Simulation summary

## BiAuTe2 in P63/mmc
r2SCAN+rVV10 results
volume: 38.3 Å³/atom

## C14 MgCo2
DFT (r2SCAN) results
density: 5.96 g/cm³
energy above competing phases: 24 meV/atom
cohesive energy: 3.70 eV/atom
states at Fermi level: 0.78 per eV per atom

## tetragonal Sr2ZnF6 in I4/mmm
DFT (r2SCAN) results
net magnetic moment: 0.00 μB/atom

## rhombohedral FeAl3O6 in R32
r2SCAN+U results
formation energy: -2.95 eV/atom

## tetragonal Hg5Ge2Se8 in P-4
DFT (r2SCAN) results
density: 6.12 g/cm³
energy above competing phases: 74 meV/atom
cohesive energy: 2.22 eV/atom

## monoclinic MgCd2WO6 in C2/m
HSEsol results
theoretical band gap: 3.75 eV

## cubic K2MgCoF6 in Fm-3m
DFT (r2SCAN) results
largest atomic moment: 2.62 μB
magnetisation: 0.00 T

## BaMgF4 in I41/a
r2SCAN0 results
theoretical least direct gap: 10.21 eV
density: 4.06 g/cm³
energy above competing phases: 90 meV/atom
experiment: BaMgF4 (Cmc21): optical gap = 9.5 eV (absorption onset from transmission and excitation spectra); BaMgF4 (orthorhombic, Cmc21): density = 4.539 g/cm³ (293 K, X-ray density)

## cubic OsAsSe in P2_13
DFT (PBE) results
net magnetic moment: 0.08 μB/atom

## monoclinic Sc3ZrP4 in C2/m
DFT (r2SCAN) results
theoretical band gap: 0.00 eV

## orthorhombic Zn2NiO4 in Imma
DFT (PBE) results
bulk modulus: 152 GPa

## orthorhombic V5IrBeSi in Pmm2, no spin
DFT (r2SCAN) results
density: 8.07 g/cm³
cohesive energy: 5.35 eV/atom
states at Fermi level: 0.423 per eV per atom

## monoclinic Sr2ZnTeO6 in P2_1/c
DFT (r2SCAN) results
shear modulus: 54 GPa
Young's modulus: 142 GPa

## orthorhombic Ba3Fe2O7 in Cmcm
hybrid DFT (HSE06) results
volume: 13.8 Å³/atom

## tetragonal Rb4Ni3Cl10 in I4/mmm
DFT (r2SCAN) results
theoretical least direct gap: 2.19 eV

## GdNiP in P63/mmc
DFT (r2SCAN) results
formation energy: -1.29 eV/atom